Simulation summary

Q: What does PBEsol give for SiGe (P3m1)?
A: The atomic volume is 21.2 Å3/atom.

Q: What does r2SCAN give for Ni3In2Sn (P6/mmm)?
A: The a-axis lattice constant is 5.171 Å, the unit-cell parameter c is 4.398 Å, the mass density is 8.551 g/cc and the average nearest-neighbour interatomic distance is 2.609 Å.

Task: estimate the r2SCAN result for Cd4Zn4S7Se (P3m1).
Answer: lowest zone-center optical phonon frequency (negative if imaginary) 20.49 cm⁻¹, mean phonon thermal conductivity κph at a temperature of 300 K 4.955 W m⁻¹ K⁻¹, 300 K lattice thermal conductivity (LTC) transverse to the c axis 5.654 W m⁻¹ K⁻¹, c-axis lattice thermal conductivity at 300 K 3.557 W m⁻¹ K⁻¹ and isotopically pure lattice thermal conductivity κ_pure at 300 K, averaged over x, y and z 5.105 W m⁻¹ K⁻¹

Task: estimate the PBEsol+DMFT result for Mn2CoSn (F-43m) (-1% biaxial strain in the (111) plane).
Answer: largest long-lived d-shell local moment in the paramagnetic state 3.529 μ_B and max. d-shell μ_inst 3.685 μ_B

Q: What does HISS give for Ti2CO (I41/amd)?
A: The atomic volume is 9.8 Å3/atom.

Q: What does LDA give for Cu2CdGeS4 (I-42m) (remark: doubtful: it includes the strain energy of another functional's geometry)?
A: The formation energy is -0.50 eV/atom.

Q: What does PBEsol give for LaCoP (I41md) (-1.6% biaxial strain in the (001) plane) (remark: without LO-TO splitting)?
A: The top zone-centre optical mode is 337 cm⁻¹.

Q: What does TM give for YAgAs (P6_3/mmc)?
A: The atomic volume is 20.5 Å3/atom.

Q: What does SevenNet-l3i5 (machine-learned potential) give for SnSi3 (Cmcm) (-1.5% biaxial strain in the (100) plane)?
A: The strain-induced change in total energy is 3.776 meV atom⁻¹ and the mean in-plane normal stress in the tension-positive convention is -1.695 GPa.

Q: What does MACE-MPA-0 (machine-learned potential) give for Ta5NbC2N4 (Amm2)?
A: The isotropic shear modulus μ (Hill approximation) is 91.12 GPa, the VRH Young's modulus is 247.9 GPa, the Hill-averaged Poisson ratio is 0.360, the longitudinal sound speed in the polycrystalline material is 5.674 km/s, the polycrystalline shear wave velocity is 2.652 km/s and the Debye temperature from elastic constants is 393.7 K.

Q: What does rev-vdW-DF2 give for MnFeAuC (P2/m) (remark: doubtful: it includes the strain energy of another functional's geometry)?
A: The energy relative to the composition-weighted average of Mn2AuC and Fe2AuC in their R-3m forms is -6.423 meV atom⁻¹.

Q: What does PBEsol give for In2ZnZrN4 (Pm) (remark: without LO-TO splitting)?
A: The top zone-centre optical mode is 654 cm⁻¹.

Task: estimate the HSE06 result for Sb2Te3 (diantimony tritelluride) (P2_1/m).
Answer: theoretical lowest direct band-gap energy E_dir 0.636 eV

Task: estimate the r2SCAN result for Na3TaSe4 (I-42m) (at 1.5 GPa).
Answer: atomic volume 30.2 Å3/atom

Task: estimate the EAM (force field) result for AlPdAu6 (I4/mmm).
Answer: C44 44.46 GPa, Hill-averaged Poisson ratio 0.410, longitudinal sound speed in the polycrystalline material 3.440 km/s, polycrystalline shear wave velocity 1.346 km/s and Debye temperature from elastic constants 177.7 K

Q: What does r2SCAN give for KCl2 (C2/m)?
A: The lowest zone-center optical phonon frequency (negative if imaginary) is 39.36 cm⁻¹.

Q: What does SCAN give for Mg3CdTe4 (P-43m) (-1.5% uniaxial strain along [111])?
A: The theoretical bandgap energy is 2.22 eV.
Measurements on Mg3CdTe4 (alloy, F-43m) find a band gap of 2.8 eV (film).

Q: What does vdW-DF-cx give for WPt5 (P2/m)?
A: The average DOS within approximately ±0.4 eV of the Fermi level is 0.888 states/eV per atom.

Q: What does HSE06 give for Zr3Sc3Ru2Pd4 (I4/mmm)?
A: The atomic volume is 17.8 Å3/atom.

Q: What does mBJ give for Na2CdSTe (P3m1)?
A: The theoretical bandgap energy is 2.58 eV.

Q: What does PBEsol give for Mg3NSb (Pm-3m) (at 10 GPa)?
A: The atomic volume is 14.8 Å3/atom.

Task: estimate the HSE06 result for Sc4SnO2Se (P-6m2).
Answer: theoretical bandgap energy 0.00 eV

Task: estimate the HSE06 result for Cu3Ni2 (C2/m) (on the lattice of Mo3Ni2).
Answer: average DOS within approximately ±0.2 eV of the Fermi level 0.455 states/eV per atom

Q: What does HSE06 give for CdSe (cadmium(II) selenide) (R3m) (-2% uniaxial strain along [1-100])?
A: The lowest zone-center optical phonon frequency (negative if imaginary) is 25.13 cm⁻¹.

Q: What does MEAM (force field) give for MoPd4 (R-3m) (-0.75% biaxial strain in the (0001) plane)?
A: The atomic volume is 14.8 Å3/atom.

Task: estimate the PBE0 result for NiGa2S4 (C2/m) (-3% uniaxial strain along [010]).
Answer: magnetic moment 0.00 μ_B/atom

Task: estimate the r2SCAN result for FeAu3 (I4/mmm) (remark: without LO-TO splitting).
Answer: top zone-centre optical mode 162 cm⁻¹

Task: estimate the PET-MAD-S 1.6 (machine-learned potential) result for ZrV3 (Fm-3m).
Answer: longitudinal sound speed in the polycrystalline material 4.536 km/s, polycrystalline shear wave velocity 1.325 km/s and Debye temperature from elastic constants 180.2 K

Q: What does PBEsol give for RhPt3 (P4/mmm) (remark: without LO-TO splitting)?
A: The top zone-centre optical mode is 213 cm⁻¹.

Task: estimate the PET-OMAD-S (machine-learned potential) result for BaSrBiBr (R-3m).
Answer: atomic volume 40.9 Å3/atom

Task: estimate the M06-SX result for In2HfN2 (R-3m).
Answer: theoretical bandgap energy 0.46 eV

Q: What does PET-OMat-S (machine-learned potential) give for Nb2V3Cr (Cmmm)?
A: The bulk modulus B is 173 GPa.